DFT results

formula & symmetry & functional & remark & calculated band gap [eV] & experimental value \\
\hline
orthorhombic ordered Cd₀.₇₅Hg₀.₂₅Te & Amm2, #38 & r2SCANh & - & 1.25 & Cd0.75Hg0.25Te (alloy, F-43m): optical gap 1.15 eV (film, electrodeposited as x = 0.72, annealed at 300 C with Hg loss, optical absorption) \\
tetragonal ordered Cd₀.₈Hg₀.₂Te & I4̄, #82 & GLLB-SC & - & 0.89 & Cd0.8Hg0.2Te (alloy, F-43m): band gap 1.05 eV (300 K, optical transmission) \\
tetragonal MgInAlTe₄ & I4̄, #82 & HLE17 & - & 1.97 & - \\
Fr5CuO2Po & P4/mmm & PBEsol & doubtful: the gap is so narrow that the bands may be crossed or inverted & 0.14 & - \\